Calculations on CuAl2SbSe2 (space group I-4m2) with M05-2X yield a calculated band gap E_g of 3.47 eV. With DFT-r2SCAN, we obtain for CuAg3In2 (space group P1) a mean atomic volume of 17.9 Å³ per atom. Calculations on RbNaSe (space group P4/nmm) with DFT-PBEsol yield a lowest optical phonon frequency at Γ (imaginary shown as negative) of 60.44 1/cm, an ε_∞ (isotropic average) of 4.004, a long-wavelength index of refraction (isotropic average) of 2.001 and a Δn (n_e − n_o) of -0.007. Calculations on NbAuLi (space group Cmme) with DFT-r2SCAN yield a ρ of 9.704 g cm⁻³, an avg. NN distance r_NN of 2.725 Å, a cell length a of 3.945 Å, a lattice parameter b of 4.081 Å, a lattice constant c of 12.62 Å and an average of the 12 shortest interatomic distances from the Li site of 2.893 Å. With DFT-r2SCAN, we obtain for Co2B (space group No. 140) a mean atomic volume of 8.6 Å³ per atom. In experiments on it, the volume is 8.85 Å³/atom (diffraction). With DFT-r2SCAN, we obtain for ordered PbGe0.25Sn0.75 (space group No. 215) a ρ of 7.064 g cm⁻³, an avg. NN distance r_NN of 2.838 Å, a cell length a of 6.662 Å and an average of the 4 shortest interatomic distances from the Pb site of 2.886 Å. Calculations on NbV2Si6 (space group C222) with r2SCAN+SOC yield an enthalpy of formation of -0.46 eV per atom. With DFT-r2SCAN, we obtain for VPt (space group P4/mmm) a N(E) within ~0.2 eV of E_F of 0.621 states/eV per atom and a mean Fermi velocity ⟨v_F⟩ of 4.898 10⁵ m/s. Calculations on Au2Al2Se3Te (space group C2) with SevenNet-0+D3(BJ) (machine-learned potential) (remark: doubtful: it relaxed to a cell whose proportions differ from the given one's by over 8%) yield a lowest optical phonon frequency at Γ (imaginary shown as negative) of 29.41 1/cm. With PET-MAD-S 1.6 (machine-learned potential), we obtain for CaMgGe (space group No. 129) (remark: without LO-TO splitting) a highest Γ-point phonon frequency of 300 1/cm. With DFT-HSE06, we obtain for BaPdZn2 (space group No. 166) a N(E) within ~0.2 eV of E_F of 0.522 states/eV per atom and a mean Fermi velocity ⟨v_F⟩ of 5.823 10⁵ m/s. Calculations on Ti3GaC (space group No. 221) with SG4 (remark: without LO-TO splitting) yield a highest Γ-point phonon frequency of 723 1/cm. With DFT-r2SCAN, we obtain for LaScInN3 (space group P2/m) an electron effective mass m* of 0.53 m_0. Calculations on CaAgBi (space group No. 216) with vdW-DF-cx yield an isotropic shear modulus μ (Hill approximation) of 24.12 GPa, a VRH Young's modulus of 63.14 GPa, a C11 of 80.66 GPa, a C12 of 42.26 GPa, a C44 of 28.09 GPa and a VRH Poisson's ratio of 0.309. Calculations on KInO2 (space group No. 164) with DFT-r2SCAN yield a cell length a of 3.281 Å, a lattice constant c of 6.322 Å, a ρ of 5.239 g cm⁻³ and an avg. NN distance r_NN of 2.356 Å. Calculations on cubic antiperovskite Fe3ZnC with HISS yield a calculated band gap E_g of 0.00 eV. Calculations on NbS2H (space group R3m) with RPA@r2SCAN yield an enthalpy of formation of -0.99 eV per atom. Calculations on InScGe2O7 (space group No. 5) with MACE-MPA-0+D3(BJ) (machine-learned potential) (remark: doubtful: the cell is unstable against strain in DFT) yield a bulk elastic modulus of 138 GPa. With DFT-HSE06, we obtain for AgAu2Al (space group P63/mmc) a bulk elastic modulus of 114 GPa. With GAM, we obtain for ordered In0.75Al0.25As0.5Sb0.5 (space group No. 25) an enthalpy of formation of 0.04 eV per atom. With DFT-PBEsol, we obtain for SnTe (space group No. 131) (using the PtTe cell parameters) an out-of-plane (c-axis) ρλ product of 11.91 10⁻¹⁶ Ω m². Calculations on ordered Sn0.25Ge0.125Si0.625 (space group No. 156) (-0.8% (0001) biaxial strain) with TPSS yield a N(E) within ~0.2 eV of E_F of 0.093 states/eV per atom, an energy difference ΔE with respect to the unstrained lattice of 1.609 meV per atom and a mean biaxial stress (tension positive) of -1.267 GPa. Calculations on macedonite (PbTiO3) (+1% (110) biaxial strain) with DFT-PBEsol yield an energy difference ΔE with respect to the unstrained lattice of 1.473 meV per atom and a mean biaxial stress (tension positive) of 1.825 GPa. With DFT-PBEsol, we obtain for CsHO (space group No. 36) (-3% (001) biaxial strain) a lowest optical phonon frequency at Γ (imaginary shown as negative) of 64.04 1/cm, an ε_∞ (isotropic average) of 3.167 and a long-wavelength index of refraction (isotropic average) of 1.780. With DFT-PBEsol, we obtain for sphalerite-type CdSe a calculated band gap E_g of 0.48 eV. As measured, it has a band gap of 1.7 eV (zincblende, 300 K). Calculations on ordered K0.5Li0.5CuBr2 (space group No. 23) (uniaxial strain ε = -0.5% along [010]) with DFT-r2SCAN yield a mean atomic volume of 27.8 Å³ per atom. With HISS+SOC, we obtain for Y6WO12 (space group R-3) a calculated E_g^dir of 5.220 eV. Calculations on TaNb3V (space group No. 8) with DFT-r2SCAN yield a calculated band gap E_g of 0.00 eV. Calculations on Ti3Fe (space group No. 71) with vdW-DF2 yield a N(E) within ~0.2 eV of E_F of 1.177 states/eV per atom and a mean Fermi velocity ⟨v_F⟩ of 2.260 10⁵ m/s. With HSEsol, we obtain for SrMgNI (space group No. 187) a calculated band gap E_g of 2.32 eV. With vdW-DF, we obtain for SrSnO3 (space group No. 148) a mean atomic volume of 16.0 Å³ per atom. In experiments on SrSnO3 (Pnma), the volume is 13.07 Å³/atom (diffraction). With DFT-PBEsol, we obtain for La2Pd2SnAs (space group No. 187) a N(E) within ~0.2 eV of E_F of 0.500 states/eV per atom, an isotropic shear modulus μ (Hill approximation) of 32.75 GPa, a VRH Young's modulus of 87.51 GPa, a C11 of 165.0 GPa, a C12 of 104.7 GPa and a C13 of 59.32 GPa.